Computed values

With r²SCAN, we obtain for the (1 0 1) face of orthorhombic Co1 Er1 Si1 (Pnma) an adsorption energy of whole NH3 in r2SCAN of -1.01 eV. With r²SCAN, we obtain for orthorhombic Cs2 O3 Sn2 (Pnma) a depth of the self-trapped hole's level of 1.17 eV and a hole self-trapping energy of 0.437 eV. With r2SCAN+U, we obtain for tetragonal Ca1 Cu1 O2 (P4/mmm) a density of 4.82 g/cm³ and an energy above competing phases of 13 meV/atom. With r2SCAN+rVV10, we obtain for Ta4BeAl (P4/mcc) a net moment of 0.0 μB per atom. Calculations on monoclinic Fe1 Si2 Tb2 (C2/m) with r²SCAN (remark: 4f levels left out) yield a computed band gap of 0.0 eV. Calculations on orthorhombic As1 Cr1 O4 (Pnma) with r2SCAN+rVV10 yield a shear modulus of 65 GPa and a Young's modulus of 164 GPa. Calculations on rhombohedral Ba1 Pb3 Te4 (R-3m) with HSE yield a computed band gap of 1.6 eV. Calculations on monoclinic Au2 O4 Si1 Zn1 (Pc) with r²SCAN yield a free energy of adsorbed OH of 1.36 eV. With r²SCAN, we obtain for triclinic Mg1 Mo1 O4 (P-1) (spin-restricted) a shear modulus of 43.1 GPa and a Young's modulus of 117 GPa. With r²SCAN, we obtain for the (20-21) face of trigonal Al2 Ca1 Si2 (P-3m1) a surface energy of 0.9 J/m². With r²SCAN, we obtain for HfMnSi2 (P1) (no spin) a computed band gap of 0.0 eV. With r2SCAN+U, we obtain for orthorhombic Cr1 O3 Sc1 (Pnma) a computed least direct gap of 2.90 eV. Calculations on trigonal La1 Ni2 Sc1 Si2 (P-3m1) with r²SCAN yield a bulk modulus of 115 GPa. With r²SCAN, we obtain for the neutral point defect V_Al in rhombohedral Al6 C3 N2 (R-3m) (Al-rich chemical potentials) a defect formation energy of 4.8 eV. With r²SCAN, we obtain for Y3Cu11 (Immm) a density of 7.41 g/cm³, an energy above competing phases of 28 meV/atom, a cohesive energy of 4.12 eV/atom and a states at Fermi level of 0.49 per eV per atom. With r²SCAN, we obtain for the (1 0 3) face of orthorhombic N1 Sc2 Zr1 (Immm) a work function of 3.1 eV. Calculations on trigonal B2 O6 Rb3 Y1 (P-3m1) with an optimally tuned hybrid (PBE-based) yield a tuned share of exact exchange at short range of 31.9 % and a spread of the Wannier function that it's tuned on of 2.11 Å². With r²SCAN, we obtain for Al2SbP (I-42d) a volume of 25 Å³ per atom. With RPBE, we obtain for the (0001) face of rhombohedral B2 Fe7 Sc3 (R-3m) (remark: on (0001), next to Fe and Sc) a barrier to splitting adsorbed N2 in RPBE of 0.67 eV. Calculations on triclinic Ba7 Be1 Ge8 O24 (P1) with HSE yield a net moment of 0.0 μB per atom. Calculations on tetragonal Cl5 Tl3 Zn1 (I4/mcm) with the Bethe-Salpeter equation (on r2SCAN's bands) yield a binding energy of the lowest singlet exciton by the Bethe-Salpeter equation of 0.458 eV, a height of the first bright exciton above the lowest singlet of 0.000 meV, a separation of the lowest singlet from the first that isn't dark of 0.000 meV, a total oscillator strength of the first bright exciton of 0.87 per nm³ and a best-polarised oscillator strength of the first bright exciton of 1.3 per nm³. Calculations on the point defect C_i in hexagonal C2 Si1 Ta3 (P63/mmc) with r²SCAN yield a binding energy of one added C atom of 0.07 eV, a volume that one added C atom takes up of 6.4 Å³ and a change of the cell's net moment with one C atom added of 0.00 μB. With the study of adsorption in HSE06 (starting from r2SCAN's structures), we obtain for the (1 1 2) face of tetragonal Al5 Ir1 Zr1 (P4/mmm) an adsorption energy of H by HSE06 of -0.97 eV, an adsorption energy of S by HSE06 of -2.255 eV and an adsorption energy of H less that of S by HSE06 of 1.29 eV. Calculations on rhombohedral Mo3 N2 (R-3m) with r²SCAN yield a bulk modulus of 339 GPa. Calculations on tetragonal ordered Ge0.5Si0.5O2 (I-4) with a learned potential, on slabs that it relaxed and DFT didn't yield a mean surface energy of the equilibrium shape, from slabs that a learned potential relaxed and DFT didn't of 1.96 J/m², a share of the equilibrium shape on its main form of face, from slabs that a learned potential relaxed and DFT didn't of 23 %, a flatness of the equilibrium shape, from slabs that a learned potential relaxed and DFT didn't of 1, an elongation of the equilibrium shape, from slabs that a learned potential relaxed and DFT didn't of 1.129 and a sphericity of the equilibrium shape, from slabs that a learned potential relaxed and DFT didn't of 0.97. In the lab, NiSi (Pnma) shows a plasma energy of 3.8 eV (Drude fit to optical constants). With r2SCAN, from the Fermi surface, we obtain for MnP-type NiSi a mean plasma frequency of 5.43 eV. With r²SCAN, we obtain for Nb3Be3C (Fd-3m) a bulk modulus of 147 GPa. Calculations on monoclinic Ga1 In7 O28 V8 (C2) with r2SCAN+U (remark: the magnetic order is undecided) yield a largest atomic moment of 1.18 μB, a magnetisation of 0.16 T and a lead of parallel spins over the best other order of 0.0 meV per magnetic atom. With DD-r2SCANH with spin-orbit coupling, we obtain for tetragonal Ag1 Ga1 Hg2 S4 (I-42m) a computed band gap of 1.2 eV. Calculations on rhombohedral Co4 Ga1 Ti3 (R-3m) with r²SCAN yield a spin polarisation of the current, negative for the minority spin of 100 %, a lowest plasma frequency of any direction of 2.29 eV, a highest plasma frequency of any direction of 2.57 eV, a resistivity times mean free path of 29.0 10⁻¹⁶ Ω m², a resistivity times mean free path, along the best axis of 25.2 10⁻¹⁶ Ω m² and a resistivity times mean free path, along the worst axis of 31.4 10⁻¹⁶ Ω m². With r2SCAN+U ΔSCF, scaled to measurement, we obtain for orthorhombic Al1 B1 Ca1 O4 (Ccc2) an estimated energy of Ce³⁺'s lowest 4f-5d absorption of 3.75 eV. Calculations on tetragonal Co1 In3 (P42/mnm) with r²SCAN yield a net moment of 0.0 μB per atom.